Simulation summary

β-BaZn2As2 (I4/mmm), (101) surface, 3.9 Å film by PBEsol => ionization energy 4.01 eV
ordered In0.5Ga0.5S0.5Se0.5 (R3m), 2D sheet, 1 monolayer by PBE+D3(BJ) => ionization energy 5.86 eV
Al1 B1 N2(11-20) (P3m1), 5.7 Å thin film by TPSS => ionization energy 5.05 eV
Ge1 Sb1 Te4 Y1, 2D sheet by PBE (remark: doubtful) => ionization energy 5.99 eV
BiSbTe3, sheet by revPBE => ionization energy 5.13 eV
Ta2O5 (Cmmm), (010) surface, 13.1 Å film by PBE => ionization energy 5.60 eV
WSeTe (P63mc), sheet, 3 layers by LDA (remark: doubtful) => ionization energy 5.75 eV
cubic ZnSe(110), 13.9 Å thin film by PBEsol => ionization energy 5.65 eV [measured: ionisation energy = 6.82 eV ((110) face)]
C2 Mg1(001) (I4/mmm), 8.4 Å thin film by SCAN => ionization energy 7.12 eV
ordered Cd0.75Zn0.25S0.5Se0.5(010) (Cm), 10.4 Å thin film by r2SCAN => ionization energy 6.06 eV
CuPt-ordered GaP0.5As0.5(11-20) (R3m), 6.0 Å thin film by r2SCAN => ionization energy 5.47 eV
ZnCdTe2 (I-42d), (110) surface, 6.7 Å film by PBEsol => ionization energy 5.25 eV
MoSeTe (P-3m1), sheet, 2 layers by r²SCAN+D3(BJ) => ionization energy 5.67 eV
Bi1 Sb3 Se3 Te3, neutral Se vacancy (next to 1 Bi and 5 Sb) in a sheet, 20-atom host supercell by PBE (remark: doubtful) => ionization energy 4.45 eV
ordered In0.6Al0.4As0.4Sb0.6(100) (Imm2), 4.4 Å thin film by rev-vdW-DF2 => ionization energy 4.92 eV
ordered Ga0.4Al0.6P0.4As0.6(100) (Imm2), 4.0 Å thin film by TPSS => ionization energy 5.45 eV